Simulation summary

Q: What does r2SCAN meta-GGA give for cubic ZrPbSr2O6 [No. 225] (P = 7.5 GPa) (remark: without LO-TO splitting)?
A: The highest optical phonon frequency at Γ is 868 cm^-1.

Q: What does r2SCAN meta-GGA give for wurtzite BP (biaxial ε_∥ = -0.5%, (0001) plane) (remark: without LO-TO splitting)?
A: The highest optical phonon frequency at Γ is 827 cm^-1.
Experimentally, unstrained BP (zinc blende, F-43m) has a highest zone-centre phonon of 794 cm⁻¹ (300 K, Raman scattering).

Q: What does CHGNet 0.3.0 (machine-learned potential) give for orthorhombic SnSiO4 [No. 65] (remark: without LO-TO splitting)?
A: The highest optical phonon frequency at Γ is 794 cm^-1.

Task: estimate the r2SCAN meta-GGA result for tetragonal LaC2 [I4/mmm] (+0.8% uniaxial strain along [001]) (remark: without LO-TO splitting).
Answer: highest optical phonon frequency at Γ 1676 cm^-1